At the DFT-PBE level, KLi3Br4 (space group Pm-3m) shows a bulk modulus of 20 GPa.
According to PET-OMAD-S (machine-learned potential), CN2VZr2 (space group I4mm) has a bulk modulus of 238 GPa.
At the DFT-PBEsol level, C2SiTa (space group R-3m) shows a bulk modulus of 293 GPa.
Measurements on BPO4 (I-4) find a bulk modulus of 56 GPa (powder, high-pressure X-ray diffraction). According to DFT-PBEsol, cristobalite-type boron orthophosphate (space group I-4) has a bulk modulus of 57 GPa.
At the DFT (r2SCAN) level, TiNbSi (space group P3m1) shows a bulk modulus of 127 GPa.
At the DFT-PBEsol level, Mg3P2 (space group P-3m1) shows a bulk modulus of 64 GPa.
When BN (zincblende, F-43m) is measured, the bulk modulus is 387 GPa (X-ray diffraction under pressure). According to DFT-PBE, BN (boron nitride) (space group F-43m) (at 20 GPa) has a bulk modulus of 443 GPa.
According to PET-OMAD-S (machine-learned potential), Si2N2O (disilicon dinitride oxide) (space group Cmc2_1) has a bulk modulus of 127 GPa.
When Tc (P63/mmc) is measured, the bulk modulus is 288 GPa (X-ray diffraction in a diamond anvil cell to 67 GPa). According to rev-vdW-DF2, face-centered cubic technetium has a bulk modulus of 309 GPa.
When Sn (Fd-3m) is measured, the bulk modulus is 42.5 GPa (semiconducting form). At the DFT-PBEsol level, gray tin (elemental tin) shows a bulk modulus of 42 GPa.
At the DFT-PBEsol level, CaFSbZn (space group P4/nmm) shows a bulk modulus of 56 GPa.
At the PET-OMat-S (machine-learned potential) level, ScInAlN3 (space group P3m1) shows a bulk modulus of 192 GPa.
According to DFT-PBEsol, CsF4Li3 (space group Pm-3m) has a bulk modulus of 38 GPa.
As measured, InN (wurtzite, P63mc) at ambient pressure has a bulk modulus of 140 GPa (X-ray). According to DFT-PBEsol, wurtzite InN (space group P63mc) (at 10 GPa) has a bulk modulus of 180 GPa.
According to DFT-PBEsol, TiAgAl2 (space group P-6m2) has a bulk modulus of 115 GPa.
According to DFT-PBEsol, BeSiTi (space group P6_3/mmc) has a bulk modulus of 143 GPa.
Experiment gives W (Im-3m) a bulk modulus of 300 GPa (single crystal, from single-crystal elastic constants). At the PET-OMAD-S (machine-learned potential) level, W (wolfram) shows a bulk modulus of 295 GPa.
According to GFN1-xTB (tight binding), Ag4BrCl3 (space group Pm-3m) has a bulk modulus of 58 GPa.
According to PET-OMAD-S (machine-learned potential), As4BGa3 (space group P-43m) has a bulk modulus of 75 GPa.
According to DFT-PBE, F6KMg2Rb (space group Fm-3m) has a bulk modulus of 66 GPa.
According to DFT (r2SCAN), Al2N3Sc (space group I-4m2) has a bulk modulus of 187 GPa.
In experiments on NaFeAs (P4/nmm), the bulk modulus is 52.3 GPa (powder, synchrotron X-ray diffraction below 2.1 GPa). According to PET-OMAD-S (machine-learned potential), NaFeAs (sodium iron arsenide) (space group P4/nmm) has a bulk modulus of 48 GPa.
When unstrained BeTe (F-43m) is measured, the bulk modulus is 66.8 GPa. At the DFT-PBEsol level, BeTe (beryllium telluride) (space group F-43m) ([111] axis strained uniaxially by +2%) shows a bulk modulus of 58 GPa.
At the DFT-PBE level, CCdTi3 (space group Pm-3m) shows a bulk modulus of 146 GPa.
According to DFT-PBEsol, H4HfTi (space group P4/mmm) has a bulk modulus of 152 GPa.
According to DFT-PBEsol, Al5CuRuW (space group P4/mmm) has a bulk modulus of 164 GPa.
At the DFT-PBEsol level, B6MoTa2 (space group R-3m) shows a bulk modulus of 317 GPa.
At the PET-OMAD-S (machine-learned potential) level, Tl2Bi2Te3Se (space group Cm) shows a bulk modulus of 32 GPa.
In the lab, GeO2 (P42/mnm) shows a bulk modulus of 259 GPa (tetragonal). According to PET-OMAD-S (machine-learned potential), rutile germanium oxide has a bulk modulus of 228 GPa.
According to MACE-MPA-0 (machine-learned potential), N2Rb (space group I4/mmm) has a bulk modulus of 19 GPa.
At the DFT (LDA) level, LiMgRhSn (space group F-43m) shows a bulk modulus of 105 GPa.
Measurements on SiO2 (P42/mnm) find a bulk modulus of 300 GPa (stishovite, isothermal). At the PET-OMAD-S (machine-learned potential) level, stishovite (silicon dioxide) (space group P4_2/mnm) shows a bulk modulus of 281 GPa.